DFT results

Task: estimate the PBE0 result for rynersonite (calcium metatantalate) (remark: of the electrons alone, at long wavelengths).
Answer: refractive index 2.05 and birefringence 0.151

Q: What does r2SCANh give for AuTeI (P2_1/c, #14)?
A: The volume is 35.1 Å³ per atom.
Experiment gives it a volume of 32.36 Å³/atom (diffraction).

Q: What does vdW-DF3-opt2 give for alpha-copper indium diselenide?
A: The formation energy is -0.40 eV per atom.
Experimentally, it has a formation enthalpy of -200 kJ/mol.

Q: What does PBE0 give for niobium triselenide (NbSe3) (P2_1/m, #11)?
A: The formation energy is -0.78 eV per atom.

Task: estimate the RPA result for Mo (Im-3m) (on the r2SCAN structure).
Answer: bulk modulus 265 GPa
When Mo (Im-3m) is measured, the bulk modulus is 263 GPa (bcc, polycrystal).

Q: What does SCAN give for Ag2PdO2 (Immm, #71)?
A: The lattice constant a is 3.001 Å, the lattice constant b is 4.546 Å and the lattice constant c is 9.934 Å.
Measurements on it find a = 3.008 Å (X-ray powder diffraction, on the paper's own axes).

Task: estimate the r2SCAN+D4 result for MnP-type PtGe (Pnma).
Answer: formation energy -0.48 eV per atom
In the lab, it shows a formation enthalpy of -90.79 kJ/mol (direct synthesis calorimetry).

Task: estimate the DFT (PBE) result for lithium hydroxide (LiOH) (P4/nmm, #129).
Answer: volume 9.8 Å³ per atom
Measurements on it find a volume of 9.08 Å³/atom (diffraction).

Task: estimate the BLYP result for KGaSnSe4 (I222, #23).
Answer: formation energy -0.73 eV per atom

Task: estimate the r2SCAN, Reuss's bound at 300 K result for B1 lithium chloride.
Answer: bulk modulus 29 GPa
As measured, it has a bulk modulus of 29.8 GPa.

Task: estimate the HSE06+D3 result for chalcopyrite ZnSiP2 (I-42d).
Answer: computed least direct gap 1.92 eV
In experiments on it, the smallest direct gap is 2.96 eV (chalcopyrite, 298 K, at Gamma).

Q: What does GLLB-SC give for pyrite-type ruthenium disulphide (Pa-3, #205) (r²SCAN-relaxed geometry)?
A: The computed least direct gap is 2.15 eV.
Measurements on RuS2 (Pa-3) find a smallest direct gap of 1.85 eV.

Q: What does DFT (PBEsol) give for Ti3GeC2 (P63/mmc)?
A: The bulk modulus is 190 GPa.
Measurements on Ti3GeC2 (P63/mmc) find a bulk modulus of 179 GPa (anvil cell compression).

Task: estimate the DFT (PBE) result for wurtzite cadmium selenide (P6_3mc, #186).
Answer: lattice constant a 4.381 Å and lattice constant c 7.147 Å
In the lab, it shows a = 4.3, c = 7.01 Å (wurtzite, 300 K).

Task: estimate the DFT (LDA) result for chalcopyrite cadmium germanium phosphide (I-42d, #122).
Answer: electronic permittivity 13.0
In experiments on it, the electronic permittivity is 9.85 (chalcopyrite).

Task: estimate the HSEsol result for antifluorite beryllium carbide.
Answer: elastic constant C33 619 GPa, elastic constant C44 224 GPa and elastic constant C66 224 GPa

Q: What does PBE0 give for chalcopyrite cadmium tin phosphide (I-42d, #122)?
A: The volume is 25.4 Å³ per atom.

Task: estimate the DFT (r2SCAN) result for tetragonal thallium indium diselenide.
Answer: lattice constant a 8.176 Å and lattice constant c 6.903 Å
Experiment gives it a = 8.075 Å.

Task: estimate the rev-vdW-DF2 result for cesium hexafluorohafnate (Cs2HfF6) (P-3m1, #164).
Answer: computed band gap 7.36 eV

Task: estimate the MS2 result for orthorhombic silver sulphate (Fddd, #70).
Answer: formation energy -0.81 eV per atom
When it is measured, the formation enthalpy is -715 kJ/mol (orthorhombic, 298 K).

Q: What does RPBE give for lanthanum copper oxysulfide (LaCuOS) (P4/nmm, #129)?
A: The formation energy is -1.94 eV per atom.

Task: estimate the r2SCANh result for indium(III) chloride (InCl3) (C2/m, #12).
Answer: computed band gap 5.01 eV

Task: estimate the hybrid DFT (HSE06) result for C-type dysprosia (remark: 4f levels left out).
Answer: computed least direct gap 5.51 eV
As measured, it has a band gap of 5.0 eV.

Task: estimate the r2SCANh result for Sr2CdGe2OS6 (P-421m).
Answer: computed least direct gap 3.69 eV
Experiment gives it a band gap of 2.95 eV (optical).